First-principles data

| compound | space group | system | functional | remark | magnetic moment [μB per atom] | experimental value |
|---|---|---|---|---|---|---|
| TiWCo4Al2 | P4/mmm | 1 + 1 superlattice | rSCAN | - | 0.50 | - |
| Ca2ScReO6 | Fm-3m | - | GGA-PBEsol | doubtful | 0.06 | - |
| CoRhNi2Cu2 | P3m1 | superlattice with a 2 + 2 repeat | DFT-LDA | - | 0.48 | - |
| NbCr2RuN2 | P4mm | - | r²SCAN | doubtful | 0.23 | - |
| Fe2Co2PdPtNi2 | R3m | superlattice with a 1 + 1 repeat | r²SCAN | - | 1.45 | - |
| CoCuAl2 | P4/mmm | - | GGA-PBE | - | 0.11 | - |
| HfCoNi | Imma | superlattice with a 1 + 1 repeat | r²SCAN | - | 0.30 | - |
| FeB | Pnma | - | r²SCAN | - | 0.89 | saturation moment per atom 0.56 μB (extrapolated to 0 K) |
| CoO2 | - | nanosheet, double layer, interlayer rotation 180°, O at the Co top site | LDA+U | - | 0.33 | - |
| Pb4MnFeSe4Te2 | P3m1 | 1 + 1 superlattice | WC | - | 0.75 | - |
| Mn2CoNiSi2 | P-6m2 | 1 + 1 superlattice | r²SCAN | - | 1.03 | - |
| CrSe2 | - | sheet, two layers, turned 180°, Se over Cr | rVV10 | - | 0.71 | - |
| IrNi2Cu3 | P3m1 | - | GGA-PBEsol | - | 0.20 | - |
| MnFeCoNi | Pmmn | 1 + 1 superlattice | r²SCAN | - | 2.19 | MnFeCoNi (fcc, Fm-3m): saturation moment per atom 0.19 μB (as-cast, not at 0 K) |
| FePdNi2 | Pmm2 | - | AM05 | - | 1.16 | - |
| Ta2MoCo | Fm-3m | - | DFT-LDA | - | 0.18 | - |
| FeNi2 | P-6m2 | - | WC | - | 1.26 | FeNi2 (alloy, Fm-3m): saturation moment per atom 1.444 μB (2 K, SQUID) |
| CoPtNi4Cu2 | P3m1 | superlattice with a 1 + 1 repeat | rSCAN | - | 0.58 | - |
| FeZnSb2 | P-3m1 | - | GGA-PBE | - | 0.26 | - |
| V3Mn3Pb2 | P-6m2 | - | GGA-PBE | - | 0.32 | - |
| CrFe | Pm-3m | superlattice with a 1 + 1 repeat | DFT-LDA | - | 0.89 | Fe0.5Cr0.5 (alloy, Im-3m): saturation moment per atom 0.93 μB (saturation magnetisation at 0 K) |
| Cr2Se2Te | - | sheet | r2SCAN+rVV10 | - | 1.20 | - |
| FeCoPt3PdNi2 | Pmm2 | superlattice with a 1 + 1 repeat | GGA-PBEsol | - | 1.02 | - |
| Co2Ni2CuPd | P3m1 | superlattice with a 2 + 2 repeat | GGA-PBE | - | 0.83 | - |
| FeCoPdNi | Pmmm | - | DFT-LDA | - | 1.37 | FeCoPdNi (alloy, Fm-3m): saturation moment per atom 1.453 μB (50 K, isothermal magnetization) |
| Hf2Zr2NbVN6 | P3m1 | 1 + 1 superlattice | GGA-PBEsol | not the ground state | 0.01 | - |
| MnFeC2O6 | R-3 | 1 + 1 superlattice | WC | not the ground state | 0.90 | - |
| FeCoB2 | Pmma | superlattice with a 1 + 1 repeat | GGA-PBE | - | 0.20 | - |
| NbCr2RuC2 | P4mm | - | GGA-PBE | - | 0.11 | - |
| ordered FeSe0.5Te0.5 | P-6m2 | - | GGA-PBE | - | 1.12 | - |
| Mn3Fe3SnGe | P-6m2 | superlattice with a 1 + 1 repeat | GGA-PBE | - | 1.36 | - |
| GdScO3 | P3m1 | superlattice with a 1 + 1 repeat | B3LYP+D3(BJ)-ATM | - | 1.40 | - |